DFT results

K5CoSeO2 in P4/mmm
functional: GW (G0W0 from HSE06)
calculated energy band gap: 1.79 eV

Zr5N4 in R-3m, 15 GPa
functional: r²SCAN
volume: 12.6 Å³ per atom

MnIrO4 in P2/m, +2% biaxial strain parallel to (100), zero out-of-plane strain
functional: mBEEF
remark: doubtful
mean density of states in a window of roughly ±0.2 eV centred on EF: 0.350 states/eV per atom
spin polarization ratio near the Fermi energy: 63.83 %
max. atomic spin moment ms: 3.086 μB

arsenic pentachloride (AsCl5) in C2/m, 1 GPa
functional: r2SCAN+D3(BJ)
remark: doubtful
directionally averaged hole effective mass (harmonic mean): 1.420 m_0

Ga5InN6 in P2/m
functional: GGA-PBEsol
volume: 10.0 Å³ per atom

C2HgN2Se2 in P21/c, -2% uniaxial strain along [010]
functional: rVV10
calculated minimum vertical band gap: 1.933 eV

gallium niobate (GaNbO4) in P1
functional: r²SCAN
formation energy: -2.55 eV per atom

Pt7Ni4 in P-1, biaxial ε∥ = +2%, (010) plane
functional: r²SCAN
magnetic moment: 0.56 μ_B/atom

Fe5MnSi2 in P-4m2
functional: AM05
magnetic moment: 0.89 μ_B/atom

MgMnPt2N in P4/mmm
functional: GGA-PBEsol
remark: not the ground state
crystal density: 11.83 g/cm^3
unit cell dimension a: 4.265 Å
mean bond length between the Pt site and its 2 nearest neighbours: 2.133 Å

manganese(II) sulfide (MnS) in P42/mnm
functional: GGA-PBEsol
remark: not the ground state
mean density of states in a window of roughly ±0.2 eV centred on EF: 0.450 states/eV per atom
spin polarization ratio near the Fermi energy: -27.69 %
max. atomic spin moment ms: 4.258 μB
expt.: MnS (α, Fm-3m): ordered moment = 5 μB (for Mn, 4.2 K)

InGa3AsSb3 in Amm2
functional: r2SCAN+D3(BJ)
absorption edge at α = 10 μm⁻¹: 1.599 eV
reflectance (589 nm): 41.84 %
n at 589 nm: 4.251
n at 193 nm: 0.893
optical extinction coefficient at a wavelength of 193 nm: 2.414

Al2SSe2 in I41md
functional: HSE
calculated minimum vertical band gap: 3.606 eV
directionally averaged hole effective mass (harmonic mean): 0.523 m_0

mercury(I) sulfate (Hg2SO4) in P2/c
functional: rev-vdW-DF2
calculated minimum vertical band gap: 2.545 eV

Sr3MgO in Pm-3m
functional: vdW-DF2
mean density of states in a window of roughly ±0.2 eV centred on EF: 0.749 states/eV per atom

tetrafluorosilane (SiF4) in C2/c
functional: rVV10
calculated energy band gap: 7.46 eV

Mg3VIr4 in R-3m
functional: r²SCAN
volume: 14.3 Å³ per atom

W2Co4CuNi in P4/nmm
functional: MACE-MPA-0 (machine-learned potential)
volume: 11.8 Å³ per atom

Ag2TiS3 in Cmc21
functional: r²SCAN
directionally averaged hole effective mass (harmonic mean): 0.700 m_0

ordered Rb0.8Na0.2H in R-3m
functional: SevenNet-0 (machine-learned potential)
lowest optical phonon frequency at Γ (imaginary shown as negative): 32.29 cm⁻¹

Zr4NbN4 in I4/m
functional: vdW-DF-cx
mean density of states in a window of roughly ±0.2 eV centred on EF: 0.356 states/eV per atom

AgAuCl4 in C2/m, +1.5% uniaxial strain along [001]
functional: PET-OMAD-S+D3(BJ) (machine-learned potential)
volume: 23.8 Å³ per atom
expt.: unstrained AgAuCl4 (C2/c): volume = 24.88 Å³/atom (diffraction)

BaSrNi2Zn2Ge4 in C222
functional: PBEsol+DMFT
maximum long-time d-shell magnetic moment in the paramagnetic phase: 0.089 μB
largest unscreened (instantaneous) d-shell local moment: 0.974 μB
mass enhancement m*/m: 1.216

MoPd7Pt in Imm2
functional: PET-OMat-S (machine-learned potential)
incompressibility: 189 GPa